Within DD-RSH-CAM with spin-orbit coupling, In2CdGeN4 (#31) is found to have a calculated E_gap of 1.47 eV.

HfCa2O4 (#26) was studied in r2SCAN, where its compression modulus equals 136 GPa.

Within r2SCAN+rVV10, chromium ditelluride (#156) is found to have an exfoliation energy of 30.0 meV Å⁻² and an exfoliation energy excluding the vdW contribution of 11.9 meV Å⁻².

Within r2SCAN+rVV10, the Tl3KF4(111) surface (#129) is found to have an E_surf of 0.28 J/m^2.

the OsWSc(121) surface (#74) was studied in r2SCAN, where its workfunction equals 4.02 eV.

Within r2SCAN+rVV10, SbTeS (#2) is found to have a V/N of 29.3 Å³/atom.

Within LDA, ThCu4Zn (F-43m) is found to have a volumetric mass density of 10.47 g/cm3 and a density of states at the Fermi level of 0.14 per eV per atom.

CoSr2N2 (#139) was studied in r2SCAN, where its V/N equals 18.6 Å³/atom.

the Zn23N16(001) surface (#1) was studied in r2SCAN, where its E_surf equals 1.05 J/m^2.

Zr2Sc10Mg5Te21Se3 (#156) was studied in HSE06, where its calculated lowest direct bandgap equals 0.72 eV.

Within r2SCAN, the (100) surface of HfZr2N4 (I-42d) (remark: may be polar) is found to have an E_surf of 2.02 J/m^2.

the triiron aluminide(101) surface (#123) was studied in r2SCAN, where its E_surf equals 2.26 J/m^2.

Within optB86b-vdW, the BiTeSe4(11-1) surface (#10) is found to have a workfunction of 5.08 eV.

Within r2SCAN+rVV10, GeS (P21/m) is found to have a volumetric mass density of 4.17 g/cm3 and a crystal binding energy relative to isolated atoms of 3.83 eV/atom. Measurements on GeS (Pnma) find a cohesive energy of 715 kJ/mol (heats of formation). Measurements on GeS (amorphous) find a density of 3.31 g/cm³ (red-brown form, specific gravity).

Within r2SCAN, AlNbCo2 (#63) is found to have a net magnetic moment μ of 0.50 μB/atom. In the lab, AlNbCo2 (Fm-3m) shows a saturation moment per atom of 0.3375 μB.

Within r2SCAN, the SrNaTeF(001) surface (#129) is found to have a semilocal ionization energy of 3.87 eV and an electron affinity χ from a semilocal functional of 0.96 eV.

Al2Au3Cu (#31) was studied in r2SCAN, where its net magnetic moment μ equals 0.00 μB/atom.

Within HSE06, InMgPSe (#31) is found to have a calculated lowest direct bandgap of 2.16 eV.

the double perovskite MoNiBa2O6(110) surface was studied in r2SCAN+U, where its ionization potential (IP) equals 5.70 eV.

NiGeO3 (#148) was studied in r2SCAN, where its net magnetic moment μ equals 0.00 μB/atom.

BaAl2O4 (P6322) was studied in r2SCAN+rVV10, where its compression modulus equals 97 GPa.

Within r2SCAN+U, V4AlMg2LiO8 (#122) is found to have a shear elastic modulus of 114 GPa and a Young's modulus of 281 GPa.

γ-indium(II) selenide was studied in r2SCAN, where its compression modulus equals 19 GPa. In the lab, InSe (R3m) shows a bulk modulus of 35 GPa (3-layer polytype, ultrasonic measurement).

In2PbSrGe8N14 (#1) was studied in a fit to the RPA's screening (on r2SCAN's bands), where its screening wave vector equals 1.38 Å⁻¹.

Within r2SCAN+U, Mo2HfO6 (#14) is found to have a net magnetic moment μ of 0.44 μB/atom.

the red zinc diphosphide(111) surface was studied in r2SCAN, where its E_surf equals 0.78 J/m^2.

Al12Ru4Sc3 (#194) was studied in r2SCAN, where its net magnetic moment μ equals 0.03 μB/atom.

Within r2SCAN+D4, Hf3Te2 (#139) is found to have a compression modulus of 50 GPa.

Within r2SCAN+U, iron orthotantalate (#12) is found to have a V/N of 12.8 Å³/atom.

Within r2SCAN, Y3LaGe3 (#161) is found to have a formation energy per atom of -0.98 eV/atom.

the Hf2Pb2Ge11O30(111) surface (#12) was studied in r2SCAN+rVV10, where its electron affinity χ from a semilocal functional equals 6.29 eV and its semilocal ionization energy equals 7.91 eV.

Within r2SCAN, Ca3Hf5Zr2N10 (R-3m) is found to have a V/N of 12.5 Å³/atom.